Calculated properties

DFT-PBEsol predicts that Ag3NbS4 (P-43m) has a VRH Poisson's ratio of 0.289, a polycrystalline longitudinal elastic wave velocity vl of 3.378 km/s, a vt (polycrystal) of 1.839 km/s, an elastic Debye temperature θD of 205.8 K and a hole effective mass (harmonic mean over directions) of 0.708 m_0. DFT-PBE predicts that Ag3Sn (Pm-3m) has a VRH Poisson's ratio of 0.378, a polycrystalline longitudinal elastic wave velocity vl of 3.369 km/s, a vt (polycrystal) of 1.491 km/s and an elastic Debye temperature θD of 185.8 K. DFT-PBE predicts that PtCu3 (Pm-3m) (on the lattice of PtNi3) has a VRH Poisson's ratio of 0.359, a polycrystalline longitudinal elastic wave velocity vl of 4.943 km/s, a vt (polycrystal) of 2.315 km/s and an elastic Debye temperature θD of 337.0 K. Measurements on ScN (Fm-3m) find a Debye temperature of 721 K. DFT-PBE gives rock-salt scandium nitride a VRH Poisson's ratio of 0.190, a polycrystalline longitudinal elastic wave velocity vl of 9.669 km/s, a vt (polycrystal) of 5.984 km/s and an elastic Debye temperature θD of 870.7 K. DFT-PBEsol gives cubic HfPtGe (F-43m, No. 216) (in the unit cell of TiPtGe) a VRH Poisson's ratio of 0.360, a polycrystalline longitudinal elastic wave velocity vl of 4.980 km/s, a vt (polycrystal) of 2.331 km/s and an elastic Debye temperature θD of 302.4 K. DFT-PBEsol predicts that CaPt2 (Fd-3m) (on the lattice of CaAl2) has a VRH Poisson's ratio of 0.277, a polycrystalline longitudinal elastic wave velocity vl of 3.300 km/s, a vt (polycrystal) of 1.833 km/s and an elastic Debye temperature θD of 220.6 K. In the lab, CdSe (P63mc) shows a Poisson's ratio of 0.37, a longitudinal speed of sound of 3.63 km/s, a transverse speed of sound of 1.54 km/s (300 K) and a Debye temperature of 181 K. DFT-PBEsol predicts that cubic cadmium selenide (F-43m, No. 216) has a VRH Poisson's ratio of 0.366, a polycrystalline longitudinal elastic wave velocity vl of 3.593 km/s, a vt (polycrystal) of 1.651 km/s and an elastic Debye temperature θD of 181.9 K. Experimentally, SiO2 (P3221) has a Poisson's ratio of 0.08 (quartz, isotropic mean value for mineral). DFT-PBEsol predicts that α-quartz silica (remark: doubtful) has a VRH Poisson's ratio of 0.082. DFT (r2SCAN) gives cubic lead hafnate a VRH Poisson's ratio of 0.277, a polycrystalline longitudinal elastic wave velocity vl of 5.519 km/s, a vt (polycrystal) of 3.066 km/s and an elastic Debye temperature θD of 422.0 K. As measured, C (Fd-3m) has a Poisson's ratio of 0.069 (diamond), a Vickers hardness of 10000 kgf/mm², or 98.067 GPa (diamond, CVD diamond), a longitudinal speed of sound of 18000 m/s (diamond, average value), a transverse speed of sound of 12.31 km/s (cubic, 298 K, quasi-isotropic) and a Debye temperature of 1860 K (diamond, approximate). DFT (LDA) predicts that cubic C (carbon) (Fd-3m, No. 227) has a VRH Poisson's ratio of 0.082, a calculated Vickers hardness (empirical relation) of 81.51 GPa, a polycrystalline longitudinal elastic wave velocity vl of 18.14 km/s, a vt (polycrystal) of 12.24 km/s and an elastic Debye temperature θD of 2248 K. Experiment gives Sn (Fd-3m) a Debye temperature of 210 K (gray). Experiment gives Sn (I41/amd) a Vickers hardness of 5 kgf/mm², a longitudinal speed of sound of 3.32 km/s (298 K) and a transverse speed of sound of 1.67 km/s (polycrystal, 295 K). Experiment gives Sn (tetragonal, I41/amd) a Poisson's ratio of 0.33 (298 K). LAK predicts that α-Sn (Fd-3m) has a VRH Poisson's ratio of 0.227, a calculated Vickers hardness (empirical relation) of 3.580 GPa, a polycrystalline longitudinal elastic wave velocity vl of 3.601 km/s, a vt (polycrystal) of 2.140 km/s and an elastic Debye temperature θD of 209.7 K. When NaF (Fm-3m) is measured, the Poisson's ratio is 0.236 (NaCl structure, polycrystal, 298 K, Voigt-Reuss-Hill average of single-crystal constants, from single-crystal elastic constants), the longitudinal speed of sound is 5.663 km/s (NaCl structure, polycrystal, derived from elastic constants and density, VRH average), the transverse speed of sound is 3.34 km/s (rock salt, polycrystal) and the Debye temperature is 492 K (from elastic constants at 4.2 K). DFT-PBEsol gives villiaumite (sodium fluoride) a VRH Poisson's ratio of 0.234, a polycrystalline longitudinal elastic wave velocity vl of 5.726 km/s, a vt (polycrystal) of 3.372 km/s and an elastic Debye temperature θD of 480.8 K.